Computed values

As measured, unstrained V2O5 (Pmmn) has a smallest direct gap of 2.3 eV (powder, diffuse reflectance). At the DFT-HSE06 level, V2O5 (space group P-1) (+1% biaxial strain in the (100) plane) shows a theoretical direct band gap of 3.206 eV.

According to DFT-HSE06, tetragonal Cd3STe2 (space group I-4m2, no. 119) (+1% isotropic strain within the (100) plane) has a theoretical direct band gap of 1.257 eV.

According to HSE06+D3(BJ), monoclinic ordered YSc1.5Al0.5N3 (space group C2/m, no. 12) (at 15 gigapascals) has a theoretical direct band gap of 1.997 eV.

At the HSE06@PBE level, monoclinic In4Al2P5Sb (space group Pm, no. 6) (under uniaxial strain of -4.5% in the [001] direction, other dimensions fixed) shows a theoretical direct band gap of 1.246 eV.

At the HSE03 level, monoclinic AlTaO4 (space group C2/c, no. 15) shows a theoretical direct band gap of 4.758 eV.

According to GLLB-SC, trigonal ordered Ge0.5Si0.5O2 (space group P321, no. 150) has a theoretical direct band gap of 7.033 eV.

At the HSE06@PBE level, BaMoS4 (space group I41/a) (-1% uniaxial strain along [001]) shows a theoretical direct band gap of 2.118 eV.

As measured, ZrO2 (tetragonal, P42/nmc) has a smallest direct gap of 5.87 eV (film, nanostructure, 5 nm layers in Al2O3 nanolaminate, Al2O3 absorption subtracted, optical transmission and reflection). At the DFT-HSE06 level, t-ZrO2 shows a theoretical direct band gap of 5.871 eV.

At the DFT-PBEsol level, a nanosheet of GaSe (biaxially strained in plane by +2.4%) shows a theoretical direct band gap of 1.683 eV.

According to HSE06@PBE, In2GaAlN4 (space group P3m1) has a theoretical direct band gap of 1.535 eV.

According to DFT-r2SCAN, tetragonal Sc2AlN3 (space group I4/mmm, no. 139) (+2% uniaxial deformation along [110]) has a theoretical direct band gap of 0.781 eV.

At the DFT-HSE06 level, a nanosheet of GeSe shows a theoretical direct band gap of 1.266 eV.